Within r2SCAN, Ti8C2N3 (C2/m, No. 12) ((001) plane strained biaxially by +1.5%) is found to have a mean atomic volume of 12.1 A^3/atom.
Within PBEsol, Co5Ir (P4/mmm, No. 123) is found to have a mean atomic volume of 11.1 A^3/atom.
Ca2LaInS4 (Cmmm, No. 65) was studied in PET-OMat-S+D3(BJ) (machine-learned potential), where its mean atomic volume equals 25.1 A^3/atom.
V6CrMn (Cmmm, No. 65) was studied in PET-OMat-S (machine-learned potential), where its mean atomic volume equals 12.8 A^3/atom.
SrZn3Ga (I4mm, No. 107) ((110) plane strained biaxially by -0.75%) was studied in WC, where its mean atomic volume equals 18.8 A^3/atom.
Ba6Ni5O15 (R32, No. 155) was studied in PBEsol, where its mean atomic volume equals 13.6 A^3/atom.
Within TM, CeReIn5 (P4/mmm) is found to have a mean atomic volume of 23.4 A^3/atom.
Al2NP (Pmn21) was studied in r2SCAN, where its mean atomic volume equals 14.6 A^3/atom.
WMo3 (P2/m) (-0.75% uniaxial strain along [001]) was studied in PET-OMat-S (machine-learned potential), where its mean atomic volume equals 15.8 A^3/atom.
Within rev-vdW-DF2, Ge2S2SeTe (Cm) is found to have a mean atomic volume of 23.0 A^3/atom.
As measured, C18H10F2N2O4 (P-1) has a volume of 10.92 Å³/atom (293 K, diffraction). Within LDA, C18H10F2N2O4 (P-1) is found to have a mean atomic volume of 9.4 A^3/atom.
Pb2LaTaO6 (C2/m, No. 12) was studied in PBEsol, where its mean atomic volume equals 15.3 A^3/atom.
Experimentally, C8H18N4O6 (P21/c) has a volume of 8.67 Å³/atom (100 K, diffraction). Within rVV10, C8H18N4O6 (P2_1/c, No. 14) is found to have a mean atomic volume of 8.2 A^3/atom.
In experiments on unstrained Ba3In2O6 (I4/mmm), the volume is 17.33 Å³/atom (diffraction). Ba3In2O6 (I4/mmm, No. 139) (+1.5% uniaxial deformation along [100]) was studied in PBEsol, where its mean atomic volume equals 17.1 A^3/atom.
PbSn2Se3 (Immm, No. 71) was studied in r2SCANh, where its mean atomic volume equals 28.2 A^3/atom.
Ir2As3N (P2_1, No. 4) was studied in PBEsol, where its mean atomic volume equals 15.6 A^3/atom.